Computed values

LaSCl [Pnma, No. 62] was studied in LDA, where its calculated band-gap energy equals 1.68 eV.
Within HSE06, SnAu4 [I-42m, No. 121] is found to have a V/N of 21.7 A^3/atom.
Au2ScMgSi2 [P-6m2, No. 187] was studied in HSE06, where its K0 equals 110 GPa.
Zn3PbTeSeS2 [Pm, No. 6] was studied in MACE-MPA-0 (machine-learned potential), where its K0 equals 38 GPa.
Within HSE06, CoC2N2S2 [C2/m, No. 12] (at 1 gigapascals) is found to have a calculated band-gap energy of 2.68 eV. Measurements on CoC2N2S2 (C2/m) at ambient pressure find a band gap of 3.2 eV (powder, diffuse reflectance).
Within PBEsol+DMFT, PdMn [P4/mmm, No. 123] is found to have a largest long-lived d-shell local moment in the paramagnetic state of 3.911 μB and a largest instantaneous d-shell magnetic moment of 3.998 μB.
CuMn2Y [R3m, No. 160] was studied in PBEsol, where its elastic tensor component C33 equals 162.9 GPa, its elastic tensor component C44 equals 40.92 GPa, its ν_VRH equals 0.317, its speed of sound (longitudinal, polycrystalline) equals 5.328 km/s, its transverse acoustic velocity vT in polycrystalline form equals 2.761 km/s and its Debye temperature ΘD from the average sound velocity equals 364.8 K.
Within LDA, NiSrSeO6 [P312, No. 149] (at 2 gigapascals) is found to have a lowest ω_opt(Γ) (< 0 if imaginary) of 137.6 1/cm.
ZnMgRbBO3Br2 [R3, No. 146] was studied in PBEsol, where its V/N equals 23.5 A^3/atom.
Sc3FeN [Pm-3m, No. 221] was studied in r2SCAN, where its ΔHf equals -0.79 eV per atom.
Within PET-OMAD-S (machine-learned potential), K4CdN2 [R-3m] is found to have a lowest ω_opt(Γ) (< 0 if imaginary) of 84.63 1/cm.
IrMn3 [Pm-3m, No. 221] was studied in PBEsol, where its net magnetization equals 0.20 μB per atom.
Within TASK, SrBaB2S5 [P1, No. 1] is found to have a mh* (harmonic average over directions) of 1.213 m₀.
Within PBEsol, ordered Cs0.2K0.4Na0.4H [C2/m, No. 12] (remark: without LO-TO splitting) is found to have a highest-frequency Γ mode without LO–TO splitting of 777 1/cm.
YNiP [P63/mmc] was studied in r2SCAN, where its ρ equals 5.877 g/cm3, its average distance from each atom to its closest neighbor equals 2.475 Å, its unit-cell edge length a equals 3.862 Å, its length of lattice vector c equals 7.812 Å and its avg. NN distance at the P site (3 neighbors) equals 2.230 Å.
La3TaO7 [C2221] was studied in PBEsol0, where its calculated direct band gap equals 6.196 eV. In experiments on La3TaO7 (orthorhombic weberite, Cmcm), the band gap is 4.6 eV.